DFT results

With HSE06, we obtain for Ga12In11Ge2P23 (P3m1, no. 156) a calculated band gap of 1.20 eV. With r2SCAN, we obtain for UCaO4 (I4_1/amd, no. 141) (spin polarization neglected) a formation energy of -3.39 eV/atom. When UCaO4 (R-3m) is measured, the formation enthalpy is -2002 kJ/mol. With HSEsol, we obtain for In6Mg6Li6Te17Se (P1, no. 1) a calculated band gap of 2.41 eV. With r2SCAN+rVV10, we obtain for Sn2Ti (Fddd, no. 70) a magnetic moment of 0.00 μB/atom. Calculations on Al7Pd16Ca6 (Fm-3m, no. 225) with r2SCAN yield a volume of 17.4 Å³/atom. Calculations on Ta3Nb2O11ClF (Cmcm) with r2SCAN+D4 yield a density of 5.95 g/cm³ and a states at Fermi level of 0.08 per eV per atom. With HSE06 with spin-orbit coupling where it matters, averaged at 300 K, over all directions, we obtain for CdZn3SeS3 (Cm) (carriers: holes) a mean hole mass in HSE06 of 0.73 mₑ. With HSE06, we obtain for CsC4 (Pmma, no. 51) a calculated band gap of 0.00 eV. With HSE06, we obtain for SrO2 (I4/mmm, no. 139) a calculated least direct gap of 4.59 eV, a density of 4.73 g/cm³ and an energy above competing phases of 27 meV/atom. Measurements on SrO2 (I4/mmm) find a density of 4.78 g/cm³ (tetragonal, 298 K). With r2SCAN+U, we obtain for NaLiCa2Mn2V4(PO4)6 (P1) a volume of 11.3 Å³/atom. With HSE06, we obtain for Li4Na2SbAs (I4_1/amd, no. 141) a volume of 18.0 Å³/atom. Calculations on Zr3HfO8 (P-42m, no. 111) with r2SCAN yield a bulk modulus of 190 GPa. Calculations on Ta2ZnO6 (P4_2/mnm, no. 136) with r2SCANh yield a calculated least direct gap of 4.31 eV, a density of 8.47 g/cm³ and an energy above competing phases of 7 meV/atom. When Ta2ZnO6 (Pbcn) is measured, the band gap is 4.36 eV. Calculations on In4Sb3Se(211) surface (I-42m, no. 121) with r2SCAN+rVV10 yield a surface energy of 0.41 J/m2. With r2SCAN, we obtain for the (103) surface of FePd (P4/mmm) a surface energy of 1.84 J/m2. With HSE06, we obtain for orthorhombic BiSbSe3 (Pnma, no. 62) a calculated band gap of 1.17 eV. Calculations on ReMoB2 (I4_1md, no. 109) with r2SCAN yield a magnetic moment of 0.00 μB/atom. With r2SCAN, we obtain for IrKS2 (P-3m1, no. 164) a volume of 20.3 Å³/atom. With r2SCAN, we obtain for RuRe3O (P-3m1, no. 164) a magnetic moment of 0.00 μB/atom. With r2SCAN, we obtain for CaSi7N10 (Pc, no. 7) a shear modulus of 96 GPa and a Young's modulus of 242 GPa. Calculations on PbSr32Ge7N32 (C2, no. 5) with r2SCANh yield a calculated band gap of 1.89 eV. With r2SCAN, we obtain for PaAlBr8 (P1, no. 1) a density of 4.10 g/cm³ and a cohesive energy of 3.53 eV/atom. With r2SCAN, we obtain for Ag8Sb6O19 (I23, no. 197) a density of 7.52 g/cm³, an energy above competing phases of 32 meV/atom and a states at Fermi level of 0.03 per eV per atom. Calculations on Nb12Ta7N20 (P6_3/mmc, no. 194) with r2SCAN yield a bulk modulus of 326 GPa.